Calculated properties

We ran HSEsol on the (001) facet of Tl₂WCl₄Br₂ in C2/m, no. 12 (slab thickness = 11.4 Å) (remark: doubtful: it includes the strain energy of another functional's geometry) and found that its surface energy per unit area is 0.00 J m⁻².

When Hf₂SiAsTe₂ in P-4m2, no. 115 is calculated with HSE06+D3(BJ) (remark: doubtful: it includes the strain energy of another functional's geometry), the formation enthalpy is -0.92 eV/atom.

We ran r²SCAN+SOC on ordered Ga₀.₆Al₀.₄P₀.₆Sb₀.₄ in Imm2, no. 44 (remark: doubtful: it includes the strain energy of another functional's geometry) and found that its formation enthalpy is -0.42 eV/atom.

When Zr₃N₂ in R3m, no. 160 is calculated with r²SCAN+SOC (remark: doubtful: it includes the strain energy of another functional's geometry), the formation enthalpy is -1.52 eV/atom.

When ordered Cs₀.₅Rb₁.₅NaAs in P3m1, no. 156 is calculated with MACE-MPA-0 (machine-learned potential), the bulk modulus is 11 GPa.

When In₂Al₂BAs₅ in Cm, no. 8 is calculated with PET-OMat-S+D3(BJ) (machine-learned potential), the bulk modulus is 70 GPa.

When AgAu5Sn4Sb4 in P-1 is calculated with PET-MAD-S 1.6 (machine-learned potential), the Debye temperature Θ_D from the average sound velocity is 167.7 K.

When TaCo₃ in I4/mmm, no. 139 is calculated with r2SCAN, the volume per atom is 11.7 Å3/atom. In the lab, TaCo3 (Pm-3m) shows a volume of 12.36 Å³/atom (diffraction).

We ran PBEsol+D3(BJ) on a 2D slab of ordered SnS₁.₅Se₀.₅ in P-1, no. 2 (1-layer) and found that its VBM depth below vacuum is 6.50 eV.

When MgScGa in P31m, no. 157 is calculated with PBEsol, the density of states N(E) averaged over approximately E_F ± 0.4 eV is 0.436 states/eV per atom.

We ran BLYP on the point defect Hᵢ (q = 0) in Ba₂MgSeO₆ in Fm-3m, no. 225 (40-atom simulation cell) and found that its net μ_spin per cell is 0.922 Bohr magnetons and its largest atomic spin magnetic moment is 0.162 Bohr magnetons.

When the (010) surface of MgGeN2 in P21/c (9.8 Å film) is calculated with HSE12, the calculated E_gap is 3.84 eV. In the lab, MgGeN2 (Pna21) shows a band gap of 4.28 eV (film, optical transmittance).